{"compound": "InGa2AlSb4", "space_group": "P-42m", "method": "SOGGA11", "remark": "doubtful: the gap is so narrow that the bands may be inverted", "hole mass (harmonic mean over directions) [m_e]": 0.073}
{"compound": "monoclinic Ag4 Ni7", "space_group": "C2/m", "method": "PBEsol", "energy of formation [eV per atom]": 0.20}
{"compound": "monoclinic C4H4N8", "space_group": "P2_1/c", "system": "at 1 GPa", "method": "r2SCAN+D4", "volume [Å³ per atom]": 9.6, "lab value": "C4H4N8 (P21/c) at ambient pressure: volume 10.52 Å³/atom (293 K, diffraction)"}
{"compound": "rhombohedral Al2 In2 P3 Sb1", "space_group": "R3m", "method": "GFN1-xTB (tight binding)", "volume [Å³ per atom]": 24.2}
{"compound": "PdSn4", "space_group": "Ccce", "method": "MS1", "remark": "doubtful", "density of states within about 0.2 eV of the Fermi level [states/eV per atom]": 0.397}
{"compound": "monoclinic Cs1 H1 S1", "space_group": "P2_1/m", "system": "on the lattice of CsHSe", "method": "PBEsol+D4", "hole mass (harmonic mean over directions) [m_e]": 1.113}
{"compound": "orthorhombic Ga1 In1 O4 Zn1", "space_group": "Imma", "method": "GW (G₀W₀@HSE06)", "computed band gap [eV]": 3.93, "lab value": "Ga1 In1 O4 Zn1 (R-3m): band gap 3.27 eV (powder, optical gap)"}
{"compound": "orthorhombic O5 P2 Sr2", "space_group": "Immm", "method": "LDA", "computed smallest direct gap [eV]": 0.804}
{"compound": "monoclinic Bi1 Pd8 Sn2", "space_group": "C2/m", "system": "-0.8% uniaxial strain along [100]", "method": "r2SCAN", "density of states within about 0.4 eV of the Fermi level [states/eV per atom]": 0.425, "energy relative to the unstrained cell [meV/atom]": 0.302, "uniaxial stress, positive in tension [GPa]": -0.630}
{"compound": "tetragonal Ag2 Au5 Fe1", "space_group": "I4/mmm", "method": "SevenNet-0 (machine-learned potential)", "lowest optical phonon at the zone centre (negative if imaginary) [cm⁻¹]": -62.72}
{"compound": "monoclinic O9 Si4 Sn1", "space_group": "C2", "system": "at 6 GPa", "method": "r2SCAN0", "computed smallest direct gap [eV]": 5.311}
{"compound": "tetragonal Pt5 Si1 Zn1", "space_group": "P4/mmm", "method": "PBEsol", "elastic constant C44 [GPa]": 88.88, "Poisson's ratio (Hill average)": 0.343, "longitudinal speed of sound in a polycrystal [km/s]": 4.510, "transverse speed of sound in a polycrystal [km/s]": 2.205, "elastic Debye temperature [K]": 299.4}